Calculated properties

TiO2 [P6222] | GGA-PBEsol | electron effective mass: 1.15 m_e; vs lab value: TiO2 (anatase, I41/amd): electron mass = 1 m_e (smallest effective mass, slightly oxygen-deficient)
ordered GeS0.5Se0.25Te0.25 [Pm, #6], +2% (001) biaxial strain | HSE06@PBE (remark: doubtful: the step to a band edge, which was taken from another method's bands, may not hold here) | calculated energy band gap: 0.87 eV
NiCoSi4 [P4/mmm, #123], -1% (001) biaxial strain | GFN1-xTB (tight binding) | wavenumber of the lowest-lying optical phonon at the Brillouin zone centre (negative if imaginary): 48.34 cm-1
ordered Mg0.5Cd0.25Zn0.25S [Cm, #8] | PET-MAD-S 1.6 (machine-learned potential) | G_VRH: 21.29 GPa | isotropic Young's modulus in the Voigt–Reuss–Hill (VRH) scheme: 57.36 GPa | ν (Hill average): 0.347 | longitudinal wave speed cL in a polycrystal: 5.274 km/s | polycrystalline transverse sound velocity: 2.553 km/s | ΘD (elastic): 302.4 K
ordered In0.25Ga0.75Se [P3m1, #156] | SevenNet-l3i5+D3(BJ) (machine-learned potential) | wavenumber of the lowest-lying optical phonon at the Brillouin zone centre (negative if imaginary): 16.07 cm-1
Au3Pd2Pt2Rh [P2/m, #10] | LDA (remark: doubtful) | largest atomic spin magnetic moment: 0.000 Bohr magnetons
FeNi [P-6m2, #187] | optB88-vdW | average volume per atom: 11.2 A^3/atom; vs lab value: FeNi (P4/mmm): volume = 11.49 Å³/atom (diffraction)
Bi2NdO4Br [P4/mmm, #123] | PW91 | calculated energy band gap: 0.00 eV
BaSrZr2O6 [P4/mmm], -0.8% biaxial strain in the (110) plane | GGA-PBEsol | directionally averaged hole effective mass (harmonic mean): 1.223 m_e
TaRbCs2O8 [I-42m, #121], +3% (001) biaxial strain | HSE06@PBE | calculated energy band gap: 5.87 eV
indium phosphide, ε_[110] = -1.5%, uniaxial | PBE0 | calculated energy band gap: 1.96 eV; vs lab value: unstrained InP (F-43m): band gap = 1.35 eV (300 K)
ordered Mg0.375Zn0.625O [Imm2, #44] | GGA-PBE | cell parameter a: 6.589 Å | lattice constant b: 7.910 Å | cell parameter along the c axis: 7.901 Å | density: 4.257 g/cm3 | average nearest-neighbor distance ⟨dNN⟩: 1.969 Å | shortest O–neighbor distance in the first coordination shell: 1.958 Å
ordered W0.25Mo0.75Se0.5Te1.5 [Imm2, #44] | GGA-PBE (remark: doubtful: it includes the strain energy of another functional's geometry) | formation energy from the elements: -0.27 eV/atom
Si3CGe2 [P3m1, #156] | PET-OMat-S (machine-learned potential) | average volume per atom: 17.7 A^3/atom
HfTiN2 [P4/mmm], +3% biaxial strain in the (001) plane | LAK | N(E) within ~0.2 eV of EF: 0.441 states/eV per atom | average Fermi velocity: 6.960 10⁵ m/s | mean in-plane stress σ∥ (positive = tensile): 15.62 GPa
ZrNbCl6 [Fm-3m] | GGA-PBE | average volume per atom: 29.8 A^3/atom